Simulation summary

| crystal | space group | system | method | result | experimental value |
|---|---|---|---|---|---|
| CoSc2SnO6 | P-6m2 | - | MACE-MPA-0 (machine-learned potential) | volume 12.4 Å³ per atom | - |
| spinel ZnCr2Se4 | - | - | GGA-PBEsol | net moment 0.86 μB per atom | saturation moment per atom 0.8571 μB (spinel, 2 K, magnetisation) |
| HfTi2VO8 | Pm | - | HSEsol | largest spin moment on one atom 0.783 μB | - |
| indium selenide InSe | - | 2D sheet, strained -1.5% along both in-plane axes | GGA-PBE | mean electron mass 0.19 electron masses | - |
| sodium platinum oxide Na2PtO6 | R-3 | under an applied pressure of 3 GPa | GGA-PBE | lattice constant a 5.974 Å; lattice constant c 9.906 Å; density 5.484 g/cm³; mean distance to the nearest neighbour 1.726 Å; shortest distance from Pt to its first shell of neighbours 2.022 Å; longest distance from Pt to its first shell of neighbours 2.022 Å | - |
| CoNiGeSi | P2_1/m | (010) biaxial strain, ε = -2% | GGA-PBEsol | density of states within about 0.2 eV of the Fermi level 0.344 states/eV per atom; energy relative to the unstrained cell 3.700 meV/atom; mean in-plane stress, positive in tension -2.046 GPa | - |
| gallium telluride GaTe | Pm-3m | - | PW91 | computed band gap 0.00 eV | GaTe (monoclinic layered, C2/m): band gap 1.66 eV (photoluminescence) |
| SrHgPBr | Pmm2 | +2% uniaxial deformation along [010], cell otherwise fixed | PBE+D3(BJ) | mean distance to the nearest neighbour 2.775 Å; shortest distance from Br to its first shell of neighbours 3.122 Å; longest distance from Br to its first shell of neighbours 3.168 Å | - |